DFT results

compound & symmetry & case & theory & remark & result & experiment \\
\hline
Cr3Si-type Ta$_{3}$Si & - & - & hybrid DFT (HSE06) & - & density of electronic states g(E) within roughly 0.4 eV on either side of the Fermi level 0.780 states/eV per atom; max. Γ phonon freq. (computed cell) 259.4 cm-1 & - \\
Al$_{2}$GaZr & I4/mmm & at a pressure of 10 GPa & DFT (r2SCAN) & - & average volume per atom 16.2 Å³ per atom & - \\
AlCuPdIr & F$\bar{4}$3m & under uniaxial strain of -0.5% in the [110] direction & LAK & - & computed band gap 0.00 eV & - \\
Al$_{3}$GaN$_{3}$P & Amm2 & at a pressure of 1.5 GPa & HSE12s & - & average volume per atom 12.5 Å³ per atom & - \\
Ag2SbTe & P-6m2 & - & hybrid DFT (HSE06) & - & density of electronic states g(E) within roughly 0.2 eV on either side of the Fermi level 0.451 states/eV per atom & - \\
C54 TiSi2 & Fddd & -3.6% biaxial strain in the (001) plane & hybrid DFT (HSE06) & - & average volume per atom 13.0 Å³ per atom & unstrained TiSi2 (Fddd): volume 14.14 Å³/atom (diffraction) \\
Zr$_{6}$MoTi$_{2}$N$_{3}$ & C2/m & under uniaxial strain of -3% in the [010] direction & PBEsol+DMFT & - & largest persistent d-electron local moment in the paramagnet 0.235 μ_B; maximum equal-time d-shell moment 1.804 μ_B; effective mass enhancement 1.089 & - \\
Pd$_{2}$MgCa$_{2}$ & Immm & under biaxial strain of +0.8% in the (001) plane & HSEsol & - & average volume per atom 22.5 Å³ per atom & - \\
CdSiTeO6 & P312 & - & BEEF-vdW & doubtful & harmonic average of the effective mass of holes over crystal directions 5.173 m_e & - \\
Zn$_{5}$MgS$_{2}$Se$_{4}$ & Cm & - & DFT (r2SCAN) & - & minimum first-shell coordination distance d$_{min}$ of Se 2.438 Å; maximum first-shell bond length around selenium 2.560 Å & - \\
Cu$_{3}$TaTi$_{2}$ & Pmmm & - & DFT (PBEsol) & doubtful & unscreened plasma energy averaged over polarisation directions 5.969 eV & - \\
Zn$_{2}$SrCl$_{2}$F$_{4}$ & Cm & - & DFT (r2SCAN) & doubtful: the cell and its end members may not have kept one structure & SrZn$_{2}$F$_{6}$–SrZn$_{2}$Cl$_{6}$ mixing energy (C2/m endmembers as reference) 25.18 meV per atom & - \\
CuCsSe & Cmcm & - & hybrid DFT (HSE06) & - & shear sound speed (polycrystalline) 1.216 km/s; elastic Debye temperature θ$_{D}$ 120.7 K & - \\
Ti3RhCo2 & P4/mmm & - & PBEsol+DMFT & - & largest persistent d-electron local moment in the paramagnet 0.454 μ_B; maximum equal-time d-shell moment 1.624 μ_B; effective mass enhancement 1.497 & - \\
Si3GeSn2 & P3m1 & -0.75% biaxial strain in the (0001) plane & GFN1-xTB (tight binding) & - & E$_{strain}$ 1.141 meV per atom; average in-plane normal stress (+ tensile, − compressive) -0.854 GPa & - \\
Al$_{4}$Au$_{5}$Hf & P4/mmm & same cell size and shape as HfIr$_{5}$Al$_{4}$ & DFT (r2SCAN) & - & average nearest-neighbor distance 2.612 Å; average first-shell bond length around the Au site 2.769 Å & - \\